Compound & Space group & Case & experimental value & Method & Result \\
\hline
Zr$_{3}$Ir$_{2}$NiZnAl$_{2}$ & Cm & Hf$_{Zr}$ center (site 1 of 2), site fraction 1/9 & - & DFT (r2SCAN) & length of lattice vector a 7.156 Å; lattice constant b 12.25 Å; c-axis length 3.423 Å; mean dopant-site bond length (CN = 11) 2.908 Å; relative change in volume per atom -0.223 % \\
NbS & P3m1 & - & - & DFT (PBEsol) & length of lattice vector a 3.264 Å; c-axis length 3.287 Å \\
HfZrMoRh & P4mm & Pd substituting for Rh, 1 in 8 & - & DFT (r2SCAN) & length of lattice vector a 3.298 Å; c-axis length 6.584 Å; mean dopant-site bond length (CN = 8) 2.878 Å; relative change in volume per atom 0.335 % \\
Fe$_{2}$Pt$_{2}$Ni$_{3}$ & I4/mmm & Ir$_{Pt}$ center, site fraction 1/10 & - & DFT (r2SCAN) & length of lattice vector a 2.686 Å; c-axis length 24.25 Å; mean dopant-site bond length (CN = 12) 2.650 Å; relative change in volume per atom -0.157 % \\
Ca$_{2}$Cu$_{3}$AlSn$_{4}$ & P$\bar{4}$m2 & - & - & DFT (r2SCAN) & length of lattice vector a 4.329 Å; c-axis length 11.54 Å; ρ 5.930 g/cc; mean NN distance 2.753 Å; mean Al–neighbor distance (8 nearest neighbors) 2.889 Å \\
La$_{3}$Al$_{2}$O$_{7}$ & I4/mmm & Pb$_{Al}$ center, site fraction 1/8 & - & DFT (r2SCAN) & length of lattice vector a 3.844 Å; c-axis length 20.55 Å; mean dopant-site bond length (CN = 6) 2.331 Å; relative change in volume per atom 5.542 % \\
TiS$_{3}$ & P2$_{1}$/m & Cr$_{Ti}$ center, site fraction 1/8 & - & r2SCAN+rVV10 & length of lattice vector a 5.045 Å; lattice constant b 3.386 Å; c-axis length 8.810 Å; mean dopant-site bond length (CN = 8) 2.508 Å; relative change in volume per atom 0.272 % \\
ordered GeSb$_{2}$S$_{0.5}$Te$_{3.5}$ & Cm & - & - & r2SCAN+rVV10 & length of lattice vector a 7.279 Å; lattice constant b 4.201 Å; c-axis length 27.56 Å \\
MnFe2Ni3 & P4/mmm & - & - & DFT (PBEsol) & length of lattice vector a 2.450 Å; c-axis length 21.31 Å \\
AgCuAl & P2$_{1}$/m & - & - & DFT (r2SCAN) & length of lattice vector a 4.688 Å; lattice constant b 4.401 Å; c-axis length 4.812 Å; ρ 7.589 g/cc; mean NN distance 2.633 Å; conventional unit cell angle β 119.0 degrees \\
RbNaPtF$_{6}$ & P312 & - & - & DFT (r2SCAN) & length of lattice vector a 5.670 Å; c-axis length 5.911 Å \\
RbZn$_{2}$BO$_{3}$Cl$_{2}$ & R32 & - & a = 4.961, c = 27.221 Å (single crystal, 293 K, single-crystal X-ray diffraction) & hybrid DFT (HSE06) & length of lattice vector a 4.978 Å; c-axis length 27.80 Å \\